DFT results

According to LDA, orthorhombic CoFe2Ni (Pmmm) has a cell length a of 2.414 Å, a b of 3.435 Å, a c-axis lattice parameter of 4.836 Å, a mass density of 9.498 g/cc, an average nearest-neighbor distance of 2.387 Å and a minimum interatomic distance of 2.362 Å.
At the PBE level, orthorhombic AsCoCuGa (Pmn21) shows a cell length a of 3.360 Å, a b of 5.759 Å and a c-axis lattice parameter of 5.892 Å.
According to PBE, Te_{P} (next to 1 Al and 3 Ga) in monoclinic AlGa2P3 (Cm) (1 in 15) has a cell length a of 6.796 Å, a b of 11.79 Å, a c-axis lattice parameter of 3.925 Å, an average distance from the dopant site to its 4 nearest neighbors of 2.696 Å and a per-atom volume change ΔV/V_0 of 2.385 %.
According to PBE, Sr substituting for Na in C15 NaPt2 (Fd-3m) (1 in 8) has a cell length a of 7.616 Å, an average distance from the dopant site to its 16 nearest neighbors of 3.228 Å and a per-atom volume change ΔV/V_0 of 1.621 %.
When GaS (R-3m) is measured, a = 3.605, c = 23.45 Å (3-layer polytype, powder X-ray diffraction). When GaS (hexagonal (lamellar), P63/mmc) is measured, the density is 3.86 g/cm³. According to r2SCAN+D3(BJ), rhombohedral GaS (R-3m) has a cell length a of 3.586 Å, a c-axis lattice parameter of 23.18 Å, a mass density of 3.929 g/cc, an average nearest-neighbor distance of 2.329 Å and an average spacing between neighboring layers of 7.725 Å.
According to PBE, tetragonal BaGaLaO4 (I4mm) has a cell length a of 3.971 Å and a c-axis lattice parameter of 13.00 Å.
According to LDA, trigonal N2RuW (P3m1) has a cell length a of 2.824 Å, a c-axis lattice parameter of 6.375 Å, a mass density of 11.80 g/cc, an average nearest-neighbor distance of 1.995 Å and a minimum interatomic distance of 1.976 Å.
At the PBEsol level, orthorhombic BaCaO6Zr2 (Imm2) shows a cell length a of 5.837 Å, a b of 8.126 Å, a c-axis lattice parameter of 5.792 Å, a mass density of 5.510 g/cc, an average nearest-neighbor distance of 2.163 Å and a minimum interatomic distance of 2.066 Å.
According to PBE, O_{N} (site 1 of 8) in monoclinic GeN8Si5 (Pm) (12.5% O) has a cell length a of 7.702 Å, a b of 2.954 Å, a c-axis lattice parameter of 8.107 Å, an average distance from the dopant site to its 3 nearest neighbors of 1.944 Å and a per-atom volume change ΔV/V_0 of 2.104 %.
According to PBEsol, tetragonal Al2PSb (P-4m2) has a cell length a of 4.106 Å, a c-axis lattice parameter of 5.827 Å, a mass density of 3.494 g/cc, an average nearest-neighbor distance of 2.473 Å and an average distance from Al to its 4 nearest neighbors of 2.521 Å.
According to PBE+D3(BJ), Se_{I} in orthorhombic ISSb (Pnma) (1 in 8) has a cell length a of 8.402 Å, a b of 4.034 Å, a c-axis lattice parameter of 10.01 Å, an average distance from the dopant site to its 2 nearest neighbors of 2.775 Å and a per-atom volume change ΔV/V_0 of -1.818 %.
At the PBEsol level, tetragonal Al3Rh (P4/mmm) shows a cell length a of 2.832 Å, a c-axis lattice parameter of 7.461 Å, a mass density of 5.101 g/cc, an average nearest-neighbor distance of 2.636 Å and a minimum interatomic distance of 2.571 Å.
According to PBEsol, trigonal As2GaIn2Sb (P3m1) has a cell length a of 4.310 Å and a c-axis lattice parameter of 21.24 Å.
At the PBEsol level, rhombohedral GaInPSb (R3m) shows a cell length a of 4.214 Å and a c-axis lattice parameter of 21.12 Å.
According to PBEsol, O_{N} (site 1 of 5) in trigonal CHfN5Zr5 (P3m1) (1 in 15) has a cell length a of 3.229 Å, a c-axis lattice parameter of 15.79 Å, an average distance from the dopant site to its 6 nearest neighbors of 2.349 Å and a per-atom volume change ΔV/V_0 of 0.071 %.
At the PBEsol level, trigonal BInNSb (P3m1) shows a cell length a of 3.598 Å, a c-axis lattice parameter of 6.120 Å, a mass density of 6.327 g/cc, an average nearest-neighbor distance of 1.892 Å and a minimum interatomic distance of 1.524 Å.